Computed values

When boron nitride (space group P-6m2, No. 187) is calculated with r2SCAN+D4, the volume per atom is 9 Å³ per atom. In the lab, BN (F-43m) shows a volume of 5.91 Å³/atom (diffraction).

When Zn-doped CuAlS2 (10^18 cm⁻³) grown at 400 °C with an anion share of 1 and a Cu share of 1 is calculated with VASP (PBEsol) (remark: in holes, at the solubility limit), the common logarithm of the doping limit per cubic centimetre is 19.73.

We ran DFT-r2SCAN on the (101) surface of BaNiGe (space group Pnma, No. 62) (NSP calculation) and found that its surface energy γ is 0.7 J m-2.

We ran DFT-PBE on the (110) surface of AgCd4Te5 (space group Imm2, No. 44) and found that its surface energy γ is 0.2 J m-2.

We ran r2SCAN+rVV10 on PaTe (space group Pm-3m, No. 221) (NSP calculation) and found that its volume per atom is 26 Å³ per atom.

We ran r2SCAN+rVV10 on Li2PdGa (space group F-43m, No. 216) and found that its formation energy per atom is -0.5 eV atom⁻¹.

We ran DFT-r2SCAN on NaLiSc2O4 (space group R-3m, No. 166) and found that its net magnetic moment μ is 0.0 μB per atom.

When Al3InAsSb3/Ga3InSb4 (cation first, ε = −2.2% in Ga3InSb4) is calculated with DFT-PBEsol, the strain magnitude in the barrier is 0.875 %.